r2SCANh+D4 gives a two-dimensional crystal of β-indium monoselenide (2 layers) an ionisation energy of 6.2 eV. DFT-PBE predicts that monoclinic aluminium niobate(100) surface (11.6 Å film) has an ionisation energy of 7.7 eV. DFT-PBEsol predicts that monoclinic Ge3 S1 Se1 Te1(010) surface [No. 8] (5.9 Å film) has an ionisation energy of 4.8 eV. hybrid DFT (HSE06) predicts that tetragonal Ga2 In1 Sb3(100) surface [No. 119] (6.6 Å film) has an ionisation energy of 4.9 eV. HSE06@PBE predicts that a (110)-oriented surface of tetragonal ZrSiO4 (zirconium orthosilicate) [No. 141] (4.6 Å film) has an ionisation energy of 9.0 eV. PBE+D3 predicts that a two-dimensional crystal of monoclinic Ga2 Se1 Te1 [No. 8] (2 layers) (remark: doubtful) has an ionisation energy of 4.7 eV. DFT (LDA) gives a two-dimensional crystal of orthorhombic Ge1 Se1 Sn1 Te1 [No. 26] (4 layers) (remark: doubtful) an ionisation energy of 4.6 eV. DFT-PBEsol predicts that baddeleyite-type titania(001) surface [No. 14] (7.4 Å film) has an ionisation energy of 7.7 eV. In the lab, TiO2 (P42/mnm) shows an ionisation energy of 7.36 eV (single crystal, (001) face, photoelectron spectroscopy). DFT (r2SCAN) predicts that the (11-20) surface of Mg3P2 [P-3m1] (6.2 Å film) has an ionisation energy of 4.8 eV. DFT-PBE predicts that a (100)-oriented surface of orthorhombic TiSiO4 (titanium orthosilicate) [No. 31] (4.2 Å film) has an ionisation energy of 6.6 eV. hybrid DFT (HSE06) predicts that a film with its surfaces parallel to the (10-10) planes of ZnTe (zinc telluride) (about 7 Å thick) has an ionisation energy of 5.7 eV. HSE06@PBE gives a (010)-oriented surface of monoclinic SiO2 (silicon dioxide) [No. 9] (12.8 Å film) an ionisation energy of 7.7 eV. Measurements on SiO2 (amorphous) find an ionisation energy of 9.4 eV. PW91 gives a (001)-oriented surface of tetragonal AgReO4 (silver perrhenate) [No. 88] (14.5 Å film) an ionisation energy of 7.4 eV. hybrid DFT (HSE06) predicts that neutral antisite tellurium on the selenium sublattice (6-fold site) in a sheet of Sc4 Se3 Te3 (20-atom cell) has an ionisation energy of 5.9 eV. HSE06@PBE gives zinc-blende gallium(III) arsenide(110) surface [No. 216] (10.1 Å film) an ionisation energy of 5.3 eV. In experiments on the (110) surface of GaAs (F-43m), the ionisation energy is 5.4 eV (single crystal, (110) face, cleaved surface, photoelectric yield spectra). PW91 gives a (110)-oriented surface of hafnon (hafnium orthosilicate) (7.0 Å film) an ionisation energy of 7.9 eV. hybrid DFT (HSE06) gives the (110) surface of SiGeO4 [C2221] (15.0 Å film) an ionisation energy of 9.6 eV. DFT-PBEsol gives a (110)-oriented surface of periclase (magnesia) (4.5 Å film) an ionisation energy of 4.5 eV. As measured, MgO (Fm-3m) has an ionisation energy of 6.7 eV (MIES). hybrid DFT (HSE06) gives a two-dimensional crystal of hexagonal In2 Se1 Te1 [No. 186] (1 layer) (remark: doubtful) an ionisation energy of 5.8 eV. DFT-PBE predicts that the (11-20) surface of Ga2AsSb [R3m] (8.3 Å film) has an ionisation energy of 4.7 eV. PBE+D3(BJ) predicts that a two-dimensional crystal of hexagonal GaSe (gallium(II) selenide) [No. 187] (2 layers) has an ionisation energy of 5.5 eV. When GaSe (P-6m2) is measured, the ionisation energy is 5.4 eV (ultraviolet photoemission in ultrahigh vacuum). DFT-PBE predicts that a film with its surfaces parallel to the (11-20) planes of Cs2O (caesium oxide) (about 8 Å thick, with K for the outermost Cs) has an ionisation energy of 1.9 eV. DFT (LDA) predicts that the (100) surface of MgBi2O6 [P42/mnm] (7.3 Å film) has an ionisation energy of 8.1 eV. WC predicts that the (001) surface of NaH [Fm-3m] (7.2 Å film) has an ionisation energy of 4.1 eV.